Simulation summary

cubic Cs₃TeO₄Cl (P4̄3m) / GGA-PBEsol / volume: 29.4 Å³ per atom
hexagonal Sc₂GeO (P6₃/mmc) / MACE-MPA-0 (machine-learned potential) / elastic constant C44: 55.69 GPa / Poisson's ratio (Hill average): 0.305 / longitudinal speed of sound in a polycrystal: 6.342 km/s / transverse speed of sound in a polycrystal: 3.358 km/s / elastic Debye temperature: 448.5 K
tetragonal AlSc₃Ru₂ (P4/mmm) / GGA-PBEsol / lowest optical phonon at the zone centre (negative if imaginary): 110.4 cm⁻¹ / resistivity from phonons at 300 K (in the basal plane): 8.270 μΩ cm / resistivity from phonons at 300 K (along c): 13.83 μΩ cm / electron-phonon coupling constant λ: 0.243 / electrons' mean free path at 300 K: 13.66 nm
hexagonal Cu₃Ge (P6₃/mmc) / HSE06 hybrid DFT (remark: doubtful: it includes the strain energy of another functional's geometry) / energy relative to the Pm-3m structure: -15.38 meV/atom
triclinic ordered ZnSn₀.₇₅Ge₀.₂₅N₂ (P1) / r2SCAN meta-GGA / volume: 12.9 Å³ per atom
B2 CoHf (Pm3̄m) / r2SCAN meta-GGA (remark: not the ground state; without LO-TO splitting) / highest zone-center phonon: 181 cm⁻¹
tetragonal Ca₂Y₄Pt₅Au (I4/mmm) / r2SCAN meta-GGA / volume: 21.5 Å³ per atom
cubic Cu₃As (Pm3̄m) / r2SCAN meta-GGA / volume: 23.2 Å³ per atom; vs lab value: Cu3As (P-3c1): volume = 13.48 Å³/atom (diffraction)
hexagonal Co₂Ir (P6̄m2) / PET-OMat-S (machine-learned potential) (remark: not the ground state) / volume: 12.4 Å³ per atom
tetragonal Pt₂PdGa (P4/mmm) / GGA-PBEsol / density of states within about 0.2 eV of the Fermi level: 0.506 states/eV per atom / mean Fermi velocity: 6.415 10⁵ m/s / shear modulus (Hill average): 61.86 GPa / Young's modulus (Hill average): 169.9 GPa / elastic constant C11: 326.7 GPa / elastic constant C12: 140.9 GPa
monoclinic Li₂CdSiSe₃Te (Cm) / HSE06 hybrid DFT / mean distance from the Li site to its 4 nearest neighbours: 2.581 Å
rhombohedral RbInO₂ (R3̄m), under uniaxial strain of +3% in the [0001] direction / r²SCAN+rVV10 / energy relative to the unstrained cell: 6.644 meV/atom / uniaxial stress, positive in tension: 4.815 GPa
rhombohedral LaScIn₂O₆ (R3̄) / SevenNet-l3i5 (machine-learned potential) (remark: without LO-TO splitting) / highest zone-center phonon: 554 cm⁻¹
tetragonal CoMn₂Ni (P4/mmm), same cell size and shape as CoPt₂Ni / GGA-PBEsol / lowest optical phonon at the zone centre (negative if imaginary): 115.0 cm⁻¹
tetragonal BeSiSb₂ (I4̄2d) / evGW0@r²SCAN / computed band gap: 1.02 eV
monoclinic Cs₂PuBr₅Cl (Cm) / PBEsol+U / magnetic moment: 0.44 μB per atom
orthorhombic Ga₃AsSb₂ (Cmc2₁) / GGA-PBEsol (remark: without LO-TO splitting) / highest zone-center phonon: 250 cm⁻¹
orthorhombic WCu₃Al₄ (Cmmm) / GGA-PBEsol / formation energy: -0.14 eV per atom
orthorhombic ordered In₀.₄Al₀.₆As₀.₆Sb₀.₄ (Imm2) / SevenNet-0 (machine-learned potential) / shear modulus (Hill average): 18.48 GPa / Young's modulus (Hill average): 49.40 GPa / Poisson's ratio (Hill average): 0.336 / Vickers hardness (empirical estimate): 2.791 GPa / longitudinal speed of sound in a polycrystal: 4.048 km/s / transverse speed of sound in a polycrystal: 2.010 km/s
tetragonal LuFeNO (P4/mmm) / vdW-DF2 / magnetic moment: 0.97 μB per atom
trigonal MgYSiGe₂ (P3m1) / DFT-LDA / volume: 20.5 Å³ per atom
cubic BaSrScSbO₆ (F4̄3m) / MACE-MPA-0 (machine-learned potential) / volume: 13.9 Å³ per atom
monoclinic ordered Sc₀.₅Al₀.₅N (C2/m) / TASK / computed band gap: 1.62 eV
tetragonal NaBVO₄ (I4̄) / TPSS / largest spin moment on one atom: 0.915 μB